Computed values

Cs2SnF6 (space group Fm-3m)
functional: HSE06
calculated smallest direct gap: 8.153 eV

alpha-tellurium dioxide, uniaxially strained by -1% along [001]
functional: DD-r²SCANH
calculated smallest direct gap: 4.774 eV
lab value: unstrained TeO2 (alpha-TeO2 (paratellurite), P41212): smallest direct gap = 3.79 eV (powder, diffuse reflectance spectroscopy)